Calculations on Zr6BSb2 (space group P-62m) with r2SCAN meta-GGA yield a density of 7.166 g/cm³, a mean distance to the nearest neighbour of 2.795 Å, a lattice constant a of 7.567 Å, a lattice constant c of 3.746 Å and a mean distance from Zr to its 2 nearest neighbours of 2.773 Å.

With r2SCAN+D3(BJ), we obtain for Bi<sub>2</sub>Sb<sub>4</sub>STe<sub>8</sub> (space group Cm, no. 8) a mean electron mass of 0.13 electron masses.

Calculations on a (100) slab of In<sub>2</sub>PAs (space group Pmn2<sub>1</sub>, no. 31) (d<sub>slab</sub> = 6.3 Å) with HISS (remark: doubtful: it includes the strain energy of another functional's geometry) yield a surface energy of 0.73 J/m².

With HSE06 hybrid DFT, we obtain for Sr4Ca3Zn2 (space group C2/m) (remark: doubtful: it includes the strain energy of another functional's geometry) an energy of formation of -0.05 eV per atom.

Calculations on a (11-20) slab of Sr<sub>6</sub>Pt<sub>2</sub>Au (space group P-31m, no. 162) (d<sub>slab</sub> = 11.1 Å) with r2SCAN+SOC (remark: doubtful: it includes the strain energy of another functional's geometry) yield a surface energy of 0.62 J/m².

With DFT-LDA, we obtain for a neutral Pb vacancy (site 1 of 2) in NaAlPb2O6 (space group R3) (40-atom cell, from the pure elements) (remark: doubtful: it includes the strain energy of another functional's geometry) a defect formation energy of 8.71 eV.

Calculations on AlSiP<sub>3</sub> (space group Pnma, no. 62) with MACE-MPA-0 (machine-learned potential) yield a volume of 18.2 Å³ per atom. In experiments on AlSiP3 (Pnma), the volume is 17.61 Å³/atom (diffraction).

Calculations on Ta<sub>15</sub>Sc<sub>2</sub>Nb<sub>13</sub>C<sub>15</sub> (space group Cm, no. 8) (small pair separation) with HSE06 hybrid DFT (remark: doubtful: it includes the strain energy of another functional's geometry) yield an interaction energy of the pair (negative for attraction) of 0.295 eV.

With HSE06 hybrid DFT, we obtain for Sr<sub>2</sub>Pt<sub>3</sub>AuGe<sub>4</sub> (space group P-4m2, no. 115) a density of states within about 0.4 eV of the Fermi level of 0.346 states/eV per atom.

Calculations on a neutral missing P atom in CaCdPH (space group P6<sub>3</sub>mc, no. 186) (32-atom cell, μ<sub>i</sub> = μ<sub>i</sub>(pure element)) with DFT (PBEsol) (remark: doubtful) yield a defect formation energy of 2.46 eV.

With HSE06 hybrid DFT, we obtain for the (100) surface of NbRh (space group Pmma) (6.8 Å film) (remark: doubtful: it includes the strain energy of another functional's geometry) a surface energy of 2.49 J/m².

Calculations on a neutral missing Hf atom in Hf<sub>4</sub>NiSi (space group P4/mcc, no. 124) (24-atom cell, μ<sub>i</sub> = μ<sub>i</sub>(pure element)) with HSE06 hybrid DFT (remark: doubtful: it includes the strain energy of another functional's geometry) yield a defect formation energy of 3.25 eV.

With MACE-MPA-0 (machine-learned potential), we obtain for the neutral Li interstitial in KLaTi<sub>2</sub>O<sub>6</sub> (space group P4/mmm, no. 123) (40-atom cell, μ<sub>i</sub> = μ<sub>i</sub>(pure element)) a defect formation energy of 0.26 eV.

Calculations on ScTiCu4In2 (space group P4/mmm) with HSE06 hybrid DFT yield a density of states within about 0.4 eV of the Fermi level of 0.255 states/eV per atom.

Calculations on a freestanding sheet of AsP (space group P2<sub>1</sub>/m, no. 11) (3 monolayers) with HSE06+D3(BJ) yield an electron affinity of 4.21 eV.

Calculations on BaMgGa<sub>4</sub> (space group P6/mmm, no. 191) with DFT-LDA yield a calculated band gap of 0.00 eV.

Calculations on the (100) surface of Zr3W3N4 (space group C2) (11.8 Å film) with r2SCAN meta-GGA yield a mean distance to the nearest neighbour of 2.102 Å, a distance between the film's outermost nuclei of 10.51 Å and a shortest distance between two atoms of 2.012 Å.

With PBEsol+DMFT, we obtain for NbFeNi<sub>2</sub> (space group I4/mmm, no. 139) a largest lasting moment of a d shell in the paramagnet of 1.293 μB and a largest instantaneous moment of a d shell of 2.092 μB.

Calculations on Ir substituting for Zn (site 2 of 2) in alpha-zinc orthovanadate (1 of 6 replaced) with DFT-LDA (remark: doubtful: it includes the strain energy of another functional's geometry) yield a substitution energy of 3.51 eV.

With SCAN, we obtain for VWBC (space group Pm, no. 6) a density of states within about 0.4 eV of the Fermi level of 0.460 states/eV per atom.

Calculations on Pt<sub>6</sub>PdNi (space group P4/mmm, no. 123) with BEEF-vdW yield a density of states within about 0.4 eV of the Fermi level of 1.440 states/eV per atom, a spin polarisation near the Fermi level of -20.18 % and a largest spin moment on one atom of 0.786 μB.

With HSEsol, we obtain for a (010) slab of InAlBP<sub>3</sub> (space group Imm2, no. 44) (d<sub>slab</sub> = 9.2 Å) (remark: doubtful: the gap is so narrow that the bands may be crossed or inverted) a calculated band gap of 0.13 eV.

With HSE06 hybrid DFT, we obtain for Ca substituting for Mg in MgSc<sub>3</sub>Ni<sub>2</sub> (space group P4/mmm, no. 123) (x_Ca = 25%) a density of states within about 0.4 eV of the Fermi level of 0.564 states/eV per atom.

Calculations on a neutral missing Rh atom in Ru<sub>4</sub>Rh<sub>3</sub> (space group P6<sub>3</sub>/m, no. 176) (28-atom host supercell, Ru-rich regime) with DFT-LDA (remark: doubtful: it includes the strain energy of another functional's geometry) yield a defect formation energy of 2.65 eV.

With HSE06 hybrid DFT, we obtain for a (10-10) slab of CeSn (space group P6<sub>3</sub>/mmc, no. 194) (d<sub>slab</sub> = 15.1 Å) a density of states within about 0.2 eV of the Fermi level of 0.900 states/eV per atom.

With HISS, we obtain for the (010) surface of ThZrTiO6 (space group Cm) (3.9 Å film) a calculated band gap of 6.22 eV.

Calculations on a neutral missing Nb atom (8-fold site) in Nb<sub>3</sub>Ru<sub>5</sub>B<sub>2</sub> (space group P4/mbm, no. 127) (40-atom supercell) with r2SCAN meta-GGA yield a mean outward shift of the defect site's first shell of neighbours of -0.046 Å and a largest shift of a host atom of 0.138 Å.

With r2SCAN meta-GGA, we obtain for Cd substituting for Ga in perovskite YGaO<sub>3</sub> (space group Pnma, no. 62) (1 of 8 replaced) a net spin moment of the cell of 1 μB and a largest spin moment on one atom of 0.199 μB.

With HSE06 hybrid DFT, we obtain for Au substituting for Ag in AgAlO2 (space group P63/mmc) (1 in 8) (remark: doubtful: it includes the strain energy of another functional's geometry) a substitution energy of 0.18 eV.

With DFT (PBEsol), we obtain for a neutral Sn-on-Ga antisite (site 1 of 2) in ZnGa<sub>2</sub>SnN<sub>4</sub> (space group I-4, no. 82) (40-atom supercell) a calculated widest gap near the Fermi level of 0.603 eV and a calculated gap between filled and empty levels of 0.000 eV.

Calculations on Mg<sub>7</sub>AgSi<sub>4</sub> (space group Cm, no. 8) (dopants on mutually distant sites) with HSEsol (remark: doubtful: it includes the strain energy of another functional's geometry) yield an interaction energy of the pair (negative for attraction) of 0.060 eV.

With r2SCAN+rVV10, we obtain for a freestanding sheet of germanium monotelluride (space group R-3m, no. 166) (3 monolayers) a cleavage energy of 0.29 J/m².